First-principles data

According to r²SCAN, TiTa2NbO8 (C2/m) has a volume per atom of 11 Å³/atom.

Experiment gives YAgMg (P-62m) a volume of 23.37 Å³/atom (diffraction). At the r²SCAN level, YAgMg (P-62m) shows a volume per atom of 23 Å³/atom.

As measured, ZrTe (P63/mmc) has a volume of 22.75 Å³/atom (diffraction). According to PET-OMAD-S (machine-learned potential), NiAs-type zirconium monotelluride has a volume per atom of 23 Å³/atom.

Measurements on GaS (P63/mmc) find a volume of 21.57 Å³/atom (diffraction). According to PET-MAD-S 1.6+D3(BJ) (machine-learned potential), gallium(II) sulfide (R3m) has a volume per atom of 21 Å³/atom.

According to GGA-PBE, YNb5VSn6 (Cmm2) has a volume per atom of 21 Å³/atom.

According to GGA-PBE, Ga6AsSb5 (Cm) has a volume per atom of 29 Å³/atom.

Measurements on BeF2 (P6222) find a volume of 12.43 Å³/atom (diffraction). According to GGA-PBEsol, β-quartz-type beryllium fluoride has a volume per atom of 12 Å³/atom.

At the GGA-PBE level, WTeMoO9 (Amm2) shows a volume per atom of 14 Å³/atom.

At the MACE-MPA-0 (machine-learned potential) level, ScBSO2 (Cc) shows a volume per atom of 13 Å³/atom.

As measured, Fe (Im-3m) has a volume of 11.70 Å³/atom (8 K, diffraction). According to MEAM (force field), ferrite (iron) has a volume per atom of 12 Å³/atom.

At the GGA-PBEsol level, Sc2Ni2In (P4/mbm) shows a volume per atom of 17 Å³/atom.

At the GGA-PBEsol level, ZrTi3O8 (Cmmm) shows a volume per atom of 11 Å³/atom.